r2SCAN, Reuss's bound at 300 K gives LuIr3Si7 (R-3c) a r2SCAN Reuss-averaged bulk modulus at 300 K of 186.9 GPa.
r2SCAN, Reuss's bound at 300 K predicts that scheelite ZrGeO4 has a r2SCAN Reuss-averaged bulk modulus at 300 K of 216.7 GPa. In the lab, it shows a bulk modulus of 238 GPa.
r2SCAN, Reuss's bound at 300 K gives trigonal CaAs2O6 (P-31m) a r2SCAN Reuss-averaged bulk modulus at 300 K of 116.1 GPa.
r2SCAN, Reuss's bound at 300 K gives monoclinic YTa3O9 (P21/m) a r2SCAN Reuss-averaged bulk modulus at 300 K of 143.7 GPa.
r2SCAN+rVV10, Reuss's bound at 300 K gives NaBC (P63/mmc) a r2SCAN Reuss-averaged bulk modulus at 300 K of 125.4 GPa.
r2SCAN, Reuss's bound at 300 K gives hexagonal Al3O3N (P63/m) a r2SCAN Reuss-averaged bulk modulus at 300 K of 169.9 GPa.
r2SCAN, Reuss's bound at 300 K gives tetragonal Zn2PdO3 (P-4m2) a r2SCAN Reuss-averaged bulk modulus at 300 K of 152.4 GPa.
r2SCAN, Reuss's bound at 300 K predicts that pyrite-type MnSe2 has a r2SCAN Reuss-averaged bulk modulus at 300 K of 54.2 GPa. In the lab, it shows a bulk modulus of 56.1 GPa (powder, synchrotron X-ray diffraction in a diamond-anvil cell).